We ran r²SCAN+rVV10 on Ti₂SbS₆ in C2/m, #12 and found that its total magnetic moment per atom is 0.0 Bohr magnetons per atom. When the (101) facet of Y₂Zr₂N₃ in C2/m, #12 is calculated with DFT (r2SCAN), the work function φ is 2.3 eV. We ran r²SCAN, against HSE06's band edges on a S vacancy (V_S) in Al₂GeS in I4̄2d, #122 and found that its donor ionisation energy (EC − ED) is 1.20 eV, its acceptor energy level EA measured from the top of the valence band is 1.26 eV and its ionisation energy of the defect's deepest level with respect to the closer band edge is 0.57 eV. When Cs on Ba's site in BaSr2O3 in P-3m1 is calculated with the study of a defect (r²SCAN, against HSE06's band edges, with one trapped carrier's self-interaction removed), the E_f(defect) at EF = (EV + EC)/2 for the most favorable chemical potentials is -0.03 eV and the defect formation energy E_f (most stable site, EF at mid-gap, growth conditions favoring the defect) is -0.03 eV. When Tb₃Dy₂S₆ in C2/m, #12 is calculated with DFT (r2SCAN), the E_form is -2.4 eV per atom. When delafossite platinum cobaltate is calculated with DFT (r2SCAN), the D_calc is 11.59 g/cm^3, the decomposition energy (negative if stable) is -110 meV atom⁻¹, the cohesive energy Ec is 5.07 eV per atom and the total DOS at the Fermi energy is 0.10 per eV per atom. We ran DFT (r2SCAN) on Sr₂Ni in Pnma, #62 and found that its D_calc is 3.47 g/cm^3, its decomposition energy (negative if stable) is 27 meV atom⁻¹, its cohesive energy Ec is 2.75 eV per atom and its total DOS at the Fermi energy is 0.62 per eV per atom. We ran DFT (r2SCAN) on the (101) facet of Cd₂SiS₄ in I4̄2m, #121 and found that its valence band maximum below the vacuum level is 6.6 eV. We ran QSGW with the vertex on ZnAlPS in R3m and found that its quasiparticle band gap from QSGW including vertex corrections is 3.46 eV and its vertex-corrected QSGW direct band gap is 3.50 eV. We ran DFT (r2SCAN) on joegoldsteinite (manganese thiochromite) and found that its D_calc is 3.70 g/cm^3, its decomposition energy (negative if stable) is -26 meV atom⁻¹ and its cohesive energy Ec is 4.25 eV per atom. When Ca₆Pd₅ in C2/m, #12 is calculated with DFT (r2SCAN), the average volume per atom is 25 Å³ per atom. We ran r²SCAN+rVV10 on Tl₄ZrS₄ in P1̄, #2 and found that its average volume per atom is 26 Å³ per atom. When Tl4ZrS4 (P-1) is measured, the volume is 26.31 Å³/atom (296 K, diffraction). We ran hybrid DFT (HSE06) on In₃PS₃ in Pmn2₁, #31 and found that its calculated band gap is 1.8 eV. We ran DFT (r2SCAN) on Y₃Fe₂Si₃ in Cmcm, #63 and found that its largest atom-resolved magnetic moment is 2.36 Bohr magnetons, its magnetic polarization J is 0.00 T, its abs((N_↑ − N_↓)/(N_↑ + N_↓)) at EF is 0.00 % and its energy of the lowest non-ferromagnetic order relative to the ferromagnetic state is -53 meV per magnetic atom. We ran r²SCAN+rVV10 on the (401) facet of N₂SeS₂O₂ in C2/c, #15 and found that its surface energy per unit area is 0.2 J m-2. When Ga₂AlAsSe₃ in Cm, #8 is calculated with r²SCAN+rVV10, the shear modulus is 29 GPa and the modulus of elasticity in tension is 72 GPa. We ran DFT (r2SCAN) on VNiB in Pnma and found that its E_form is -0.6 eV per atom. When SrMg₄In₈ in I4/mmm, #139 is calculated with DFT (r2SCAN), the E_form is -0.2 eV per atom. When Y₅Si₄ in P2₁/c, #14 is calculated with DFT (r2SCAN), the largest atom-resolved magnetic moment is 0.08 Bohr magnetons, the magnetic polarization J is 0.02 T and the abs((N_↑ − N_↓)/(N_↑ + N_↓)) at EF is 23 %. We ran DFT (r2SCAN) on the (001) facet of Ag₅Hg₄P₈Cl₅ in C2/m, #12 and found that its surface energy per unit area is 0.4 J m-2. We ran r²SCAN+rVV10 on ZrTaTe₄ in P3̄m1, #164 and found that its average volume per atom is 29 Å³ per atom. When NaMgGa4 in Immm is calculated with DFT (r2SCAN), the shear modulus is 34 GPa and the modulus of elasticity in tension is 83 GPa. We ran the study of doping limits (r²SCAN, against HSE06's band edges) on LaP₇ in P2₁/c, #14 and found that its lowest Fermi level attainable by p-type doping, referenced to the VBM is -0.15 eV and its n-type doping limit below the CBM is -0.49 eV. We ran r²SCAN+rVV10 on CsSmCdSe₃ in Cmcm, #63 and found that its interband spacing to the next-higher band at the electron band edge is 0.26 eV, its smallest energy separation to the next band among states near the valence band maximum is 0.01 eV, its hole effective mass in the lightest direction is 0.39 m₀, its largest principal effective mass of holes is 2.74 m₀, its energy separation between the VBM and the opposite-spin valence band edge is 0.00 eV and its energy separation to the next band at the valence band maximum is 0.09 eV. When PbGeS2 in Pmn21 is calculated with the study of doping limits (r²SCAN+rVV10, against HSE06's band edges), the n-type doping limit below the CBM is 0.888 eV. When interstitial Cu (Cuᵢ) in Ag₂ZnSiO₄ in Pc, #7 is calculated with a hydrogen-like model (on r²SCAN's band mass) (remark: a hydrogen-like estimate), the donor ionisation energy (EC − ED) is 0.05 eV. We ran DFT (r2SCAN) on BaPtGa in P2₁3, #198 and found that its total magnetic moment per atom is 0.0 Bohr magnetons per atom. We ran DFT (r2SCAN) on the (130) facet of YGe₂ in Cmcm, #63 and found that its work function φ is 3.8 eV. When the (010) facet of C49 hafnium digermanide (slab: large) is calculated with the study of adsorption in HSE06+D4 (starting from r²SCAN's structures), the sulfur adsorption energy E_ads at the HSE06-D4 level is -1.44 eV. We ran a search for hops corrected in HSE06 (with a learned potential, which alone relaxed some or all structures) on Al₂VO₅ in Cmcm, #63 and found that its Em (Cu_i, lowest-barrier path, HSE06) is 1.185 eV. When InIrO4 in Cmmm is calculated with DFT (r2SCAN), the average volume per atom is 12 Å³ per atom. When Ca₃SbBr₃ in Pm3̄m, #221 is calculated with hybrid DFT (HSE06), the calculated smallest direct band-gap energy Eg,dir is 2.45 eV and the bandgap calculated with spin–orbit coupling (SOC) is 2.27 eV.